triclinic Cu4O(AsO4)2: calculated and measured properties

Volume
- calculated, r2SCAN+U: 12.08 Å³/atom
- calculated, DFT (r2SCAN): 12.1 Å³/atom
- lab: 12.00 Å³/atom (diffraction)